* Ba$_{3}$ZrTi$_{2}$O$_{9}$ in Amm2, #38, +2% (100) biaxial strain: GGA-PBE computed band gap 2.8 eV
* LiBaAs in P-6m2, #187: GW (G0W0 from PBE) computed band gap 1.1 eV
* Cs$_{2}$PbSnBr$_{6}$ in P4/m, #83: GGA-PBEsol computed band gap 0.9 eV
* ordered AlAs$_{0.5}$Sb$_{0.5}$ in P-4m2, #115, ordered P-4m2 structure: r2SCAN+D3(BJ) computed band gap 1.1 eV
* Hg4SSe3 in P3m1, +2.4% biaxial strain in the (0001) plane, other dimensions held: HSE computed band gap 0.0 eV
* NiCoSi$_{4}$ in P4/mmm, #123: GGA-PBEsol computed band gap 0.0 eV
* Bi4S3Te3 in Immm: DFT-LDA computed band gap 0.0 eV; vs expt.: Bi2Te1.5S1.5 (alloy, R-3m): band gap 0.2 eV (ARPES at 10-80 K)
* CaCu5-type ThNi$_{5}$, +1.5% (0001) biaxial strain: GGA-PBEsol computed band gap 0.0 eV; vs expt.: unstrained ThNi5 (Haucke compound, P6/mmm): band gap 0 eV (a metal, no gap)
* HfSn$_{3}$S$_{8}$ in P4/mmm, #123, pressure: 5 GPa: GGA-PBE computed band gap 0.0 eV
* HfZrO4 in I-4m2: GW (G0W0 from PBE) computed band gap 6.0 eV
* ordered In$_{0.75}$Al$_{0.25}$P in P-4m2, #115, lattice fixed to that of Ga$_{3}$AlP$_{4}$: GW (G0W0 from PBEsol) computed band gap 1.9 eV; vs expt.: In0.75Al0.25P (alloy, P63mc): band gap 2.05 eV (nanostructure, 300 K, cathodoluminescence)
* Na$_{2}$SrSnO$_{4}$ in P-6m2, #187, [0001] axis strained uniaxially by +0.8%: HSE06@PBE computed band gap 1.7 eV
* rock-salt CsF in Fm-3m: GW (G0W0 from PBE) computed band gap 8.2 eV; vs expt.: band gap 9.8 eV (rock salt, mostly low-temperature values)
* ZnSnO$_{2}$ in P4mm, #99: HSE06@PBE computed band gap 2.2 eV
* Pb$_{2}$TiRuO$_{6}$ in Pmm2, #25, -1.6% (001) biaxial strain: HSE computed band gap 0.0 eV
* HfZr$_{2}$NbO$_{8}$ in R-3m, #166, pressure: 5 GPa: AM05 computed band gap 0.0 eV
* Sr$_{2}$BiTaO$_{6}$ in Pmm2, #25: HSE06@PBE computed band gap 2.8 eV
* HfFe$_{2}$ in Fd-3m, #227: DFT-LDA computed band gap 0.0 eV
* BaSi$_{2}$ in P6/mmm, #191: AM05 computed band gap 0.0 eV; vs expt.: BaSi2 (orthorhombic BaSi2 type, Pnma): band gap 1.3 eV (300 K, indirect)
* rammelsbergite (NiAs$_{2}$) in Pnnm, #58, (001) biaxial strain, ε$_{∥}$ = +1.6%, ε$_{⊥}$ = 0: r2SCAN+rVV10 computed band gap 0.0 eV; vs expt.: unstrained NiAs2 (β, rammelsbergite, marcasite type, Pnnm): band gap 0.05 eV (ceramic, thermal gap, approximate, from data at 400-500 K, resistivity vs temperature)
* ZnSiN$_{2}$ in P3m1, #156: WC computed band gap 0.6 eV
* W$_{2}$Co$_{2}$CuAl$_{3}$ in Pmmm, #47: GGA-PBE computed band gap 0.0 eV
* PrBi2O4Cl in P4/mmm: HSE computed band gap 0.0 eV
* GaAl$_{2}$P$_{3}$ in P3m1, #156: GW (G0W0 from PBE) computed band gap 2.2 eV
* NaInW$_{2}$O$_{8}$ in P2/c, #13, P2/c-ordered, unlike-pair fraction 0%: PBEsol0 computed band gap 5.5 eV
* Sr$_{2}$CaMoO$_{6}$ in Fm-3m, #225, pressure: 6 GPa: HSE computed band gap 3.5 eV; vs expt.: Sr2CaMoO6 (P21/c) at ambient pressure: band gap 2.7 eV (powder, diffuse reflectance)
* antiperovskite Fe$_{3}$GaC: GGA-PBE computed band gap 0.0 eV
* Cr3S4-type Fe$_{3}$Se$_{4}$, non-spin-polarized: HSE computed band gap 0.0 eV; vs expt.: Fe3Se4 (C2/m): band gap 0 eV (metallic, no gap)
* ordered Mg$_{0.5}$Cd$_{0.5}$Te in R3m, #160, -1% (0001) biaxial strain: HSE06@PBE computed band gap 2.1 eV
* Y2Se2Te in I-4m2, at 2 GPa: GGA-PBEsol computed band gap 0.3 eV
* AlBN$_{2}$ in R3m, #160, [0001] axis strained uniaxially by +1%: GW (G0W0 from PBE) computed band gap 4.5 eV
* SnSiSSe$_{3}$, two-dimensional structure, lattice fixed to that of SnGeSSe$_{3}$: HSE computed band gap 0.7 eV